MgInBr3 (Pnma): calculated and measured properties

### Volume
| source | value | notes |
|---|---|---|
| r2SCAN meta-GGA | 29.34 Å³/atom | calculated |
| HSE06+D3 | 27.31 Å³/atom | calculated |
| HSE06 hybrid DFT | 30.53 Å³/atom | calculated |
| DFT (PBE) | 31.11 Å³/atom | calculated |
| DFT-LDA | 26.63 Å³/atom | calculated |
| r²SCAN+rVV10 | 28.15 Å³/atom | calculated |
| MACE-MPA-0 (machine-learned potential) | 32.3 Å³/atom | calculated |
| DFT (PBEsol) | 27.71 Å³/atom | calculated |
| PET-OMAD-S (machine-learned potential) | 27.69 Å³/atom | calculated |
| lab | 28.69 Å³/atom | diffraction |